DFT results

Fe (111) (Fm-3m, No. 225), slab thickness = 7.9 Å / DFT (PBEsol) / work function 5.36 eV; vs lab value: Fe (Im-3m): work function 4.81 eV ((111) face)
WMo2Co2 (100) (I4mm, No. 107), slab thickness = 10.8 Å / r2SCAN meta-GGA / work function 3.95 eV
MgPd2 (001) (Pnma, No. 62), slab thickness = 4.1 Å / DFT (PBEsol) / work function 4.05 eV
Mg3LaY2Ir3 (010) (Amm2, No. 38), slab thickness = 12.5 Å / vdW-DF-C09 / work function 2.55 eV
CoNi2Al4 (0001) (R-3m, No. 166), slab thickness = 12.9 Å / HSE06 hybrid DFT / work function 4.42 eV
FeAs, (001)-oriented slab, t ≈ 9 Å, outermost As atoms replaced with P / HSE06 hybrid DFT (remark: doubtful) / work function 4.94 eV
SrMg6La5 (Immm), (100) surface, 8.3 Å film / r²SCAN+SOC / work function 3.14 eV
SrZn, (001) film, about 12 Å thick / optPBE-vdW / work function 2.95 eV
TaAu2Cu (110) (P4/mmm, No. 123), slab thickness = 6.2 Å / DFT (PBEsol) / work function 4.73 eV
PdCuZnAl (110) (P4mm, No. 99), slab thickness = 6.4 Å / r²SCAN+D3(BJ) / work function 4.69 eV
Nb4SiBi2 (I4/mcm), (101) surface, 11.1 Å film / HSE12s / work function 3.95 eV
Y5Te (110) (P4/mmm, No. 123), slab thickness = 5.4 Å / DFT (PBEsol) / work function 3.14 eV
Ag4Si (110) (P-421c, No. 114), slab thickness = 7.7 Å / v2-sregTM / work function 4.31 eV
CaPd2Sn (100) (Pna21, No. 33), slab thickness = 7.5 Å / r2SCAN meta-GGA / work function 3.35 eV
Sr2Pd2Ga (Immm), (100) surface, 6.5 Å film / r2SCAN meta-GGA / work function 2.67 eV
TiW3 (010) (Immm, No. 71), slab thickness = 8.9 Å / r²SCAN+SOC / work function 4.79 eV
Rh5Cu (C2/m), (110) surface, 6.8 Å film / DFT (PBEsol) / work function 4.74 eV
Mg5Cu (P-62m), (10-10) surface, 13.8 Å film / DFT (PBEsol) / work function 3.45 eV
Ta5Mo (P4/mmm), (110) surface, 9.2 Å film / HSE06 hybrid DFT / work function 4.94 eV
La2Rh (11-20) (R-3m, No. 166), slab thickness = 6.4 Å / HSE06 hybrid DFT / work function 2.77 eV
Mg2Y3In (11-20) (P-3m1, No. 164), slab thickness = 10.6 Å / optB86b-vdW / work function 3.78 eV
BaYPt2 (110) (P4/mmm, No. 123), slab thickness = 7.5 Å / HSE06 hybrid DFT / work function 2.56 eV
FeGeOSe (Pca21, No. 29), two-dimensional crystal, 2-layer-thick film / rVV10 (remark: not the ground state; doubtful: the cells may differ in a second way, such as a distortion that only some of them made, so their differences needn't come from the stated change) / work function 4.50 eV
LiUN2 (I41/amd), (001) surface, 11.0 Å film / DFT (PBEsol) / work function 1.81 eV
MgScPd4Sn2 (11-20) (R-3m, No. 166), slab thickness = 11.4 Å / r2SCAN meta-GGA / work function 4.15 eV
AuSb (11-20) (R-3m, No. 166), slab thickness = 8.2 Å / rev-vdW-DF2 / work function 4.63 eV
TiCo2Al, (100)-oriented slab, ~9 Å thick, indexed on the ordered crystal's axes, outermost Al replaced by Ga / DFT (PBEsol) (remark: doubtful: the cells may be in different spin or electronic states, so their differences needn't come from the stated change) / work function 4.27 eV
Pu2Ni2Sn (100) (P4/mbm, No. 127), slab thickness = 3.5 Å / r2SCAN meta-GGA (remark: not the ground state) / work function 2.71 eV
CrRh4 (110) (I4/m, No. 87), slab thickness = 8.4 Å / BLYP / work function 4.06 eV
CaTaGe (101) (P4/nmm, No. 129), slab thickness = 10.8 Å / DFT (PBEsol) / work function 2.58 eV
Ag3Zn4Al4 (100) (P-1, No. 2), slab thickness = 14.1 Å / HSEsol / work function 4.39 eV
Hf2TiTe6 (R-3, No. 148), two-dimensional crystal, 1-layer slab / rMS-RPBEl (remark: doubtful) / work function 4.66 eV